D1a TiCu₄ | r²SCAN | density of states within about 0.2 eV of the Fermi level: 0.483 states/eV per atom
ZrBrCl (space group #11), atomically thin sheet, 2-layer stack | mBEEF | electron affinity: 4.2 eV
SrCa3Au2O4Cl2 (space group Pm) | GGA-PBEsol | static permittivity: 9
Co2Pt2Ni3 (space group R-3m), (11-20) surface, 5.2 Å film | GGA-PBEsol | surface energy: 2.4 J/m2
BaHfN₂ (space group #129), phosphorus-on-nitrogen substitution (P_N) (6-fold site), 1 of 16 replaced | HSE06 | theoretical widest gap near the Fermi level: 2.022 eV | theoretical gap between filled and empty levels: 2.022 eV; vs expt.: undoped BaHfN2 (P4/nmm): band gap = 2.17 eV (polycrystal, optical absorption edge)
(001) LiRuO₃ surface (space group #62), t_film = 10.0 Å | HSE06 (remark: doubtful: it includes the strain energy of another functional's geometry) | surface energy: 0.4 J/m2
Mg₄La₄N₄S₃O (space group #8) | MACE-MPA-0 (machine-learned potential) | bulk modulus: 45 GPa
orthorhombic dimolybdenum carbide | GGA-PBEsol | density of states within about 0.4 eV of the Fermi level: 0.560 states/eV per atom
CrIr₂ (space group #189), neutral iridium-site vacancy (V_Ir) (12-fold site), calculated in a cell of 27 atoms | optB86b-vdW | density of states within about 0.4 eV of the Fermi level: 1.032 states/eV per atom
PdBiS (space group P213), Br substituting for S, 1 in 8 | HSE06 | density of states within about 0.4 eV of the Fermi level: 0.245 states/eV per atom
Mo₂SSeTe₂ (space group #8), atomically thin sheet, 2-layer stack | rVV10 (remark: doubtful) | ionization energy: 5.2 eV
Ta₄Re₂MoIr (space group #47) | LDA (remark: doubtful: the cell and its end members may not have kept one structure) | energy of mixing from Ta4Mo3Ir and Ta4Re3Ir in the Pmmm structure: -17.01 meV/atom
Mg2CdHgTe4 (space group P3m1), (11-20) surface, 6.9 Å film | vdW-DF2 | electron affinity: 3.6 eV
KZnSb (space group P-6m2), (11-20) surface, 4.5 Å film | HSE06 | ionization energy: 3.5 eV
Ga5P4Sb (space group I-4), neutral Ga vacancy (next to 3 P and 1 Sb), 30-atom cell | mTASK | theoretical widest gap near the Fermi level: 1.512 eV | theoretical gap between filled and empty levels: 0.000 eV
ScPt₂Zn₂Ga₂ (space group #166) | HISS | density of states within about 0.4 eV of the Fermi level: 0.331 states/eV per atom
SnTe₂ (tin ditelluride) (space group #205), (110) surface plane, t_film = 10.6 Å | HSE06 | theoretical band gap: 0.9 eV
Ni₂SnTe₂ (space group #194), atomically thin sheet, 2-layer stack | TM | work function: 4.9 eV
NiAgZn₄, (100)-oriented film, ~13 Å slab cut parallel to {001} of the tetragonal parent structure, with Li occupying the outermost Zn sites | r²SCAN | theoretical band gap: 0.0 eV
Mg2Hg3Zn2SbTe6 (space group P1), middle pair | r2SCAN+D4 (remark: doubtful: it includes the strain energy of another functional's geometry) | interaction energy of the pair (negative for attraction): 0.193 eV
Ti5CN4 (space group I4/mmm) | r2SCAN+rVV10 | volume: 10 Å³/atom
orthorhombic CaVO3 (space group Pnma), Sc substituting for Ca, 1 in 8 | HSE06 | density of states within about 0.4 eV of the Fermi level: 0.025 states/eV per atom | spin polarisation near the Fermi level: 99.22 % | largest spin moment on one atom: 1.170 μB
MgVI₄ (space group #166), scandium-on-magnesium substitution (Sc_Mg), 1 of 4 replaced | HSE06+D3(BJ) | theoretical widest gap near the Fermi level: 2.508 eV | theoretical gap between filled and empty levels: 0.000 eV | net spin moment of the cell: 13 μB | largest spin moment on one atom: 2.700 μB
(112̄0) SrInAlGe₂ surface (space group #156), t_film = 8.7 Å | HSE12s | theoretical smallest direct gap: 0.379 eV
Rh7Pt (space group Fm-3m), Zn substituting for Pt, 1 in 4 | r²SCAN | lattice constant a: 7.626 Å | mean distance from the doped site to its 12 nearest neighbours: 2.688 Å | change in volume per atom: -0.378 %
TaW₃SSe₇ (space group #156), neutral selenium-site vacancy (V_Se) (site 6 of 7), vs. pure elements, 36 atoms/cell | PET-OMat-S (machine-learned potential) (remark: doubtful: it includes the strain energy of another functional's geometry) | defect formation energy: 3.1 eV
(100) Ca₂Pd₆Sb surface (space group #12), t_film = 14.2 Å | r²SCAN | surface energy: 1.2 J/m2
Fe₂Pt₂Cu₃Ni₃ (space group #6) | GGA-PBEsol | density of states within about 0.4 eV of the Fermi level: 1.073 states/eV per atom | spin polarisation near the Fermi level: -32.53 % | largest spin moment on one atom: 2.721 μB | energy of mixing from FePtNi3 and FePtCu3 in the R3m structure: 14.57 meV/atom
Nb2O5 (space group C2/m) | MACE-MPA-0 (machine-learned potential) | energy of formation: -2.6 eV/atom; vs expt.: Nb2O5 (phase not stated): formation enthalpy = -462.96 kcal/mol, or -2.868 eV/atom (298 K)
Co6Fe3Al2In (space group Immm) | HSE06 | volume: 12 Å³/atom
MnFe4PtNi2 (space group Cm), (010) surface, 4.1 Å film | GGA-PBEsol | density of states within about 0.2 eV of the Fermi level: 1.019 states/eV per atom | spin polarisation near the Fermi level: -44.27 % | largest spin moment on one atom: 3.984 μB
Bi₄Te₃SeS₂ (space group #8) | HSE06+D3 | energy of mixing from Bi2Te2S and Bi2Se2S in the C2/m structure: 2.786 meV/atom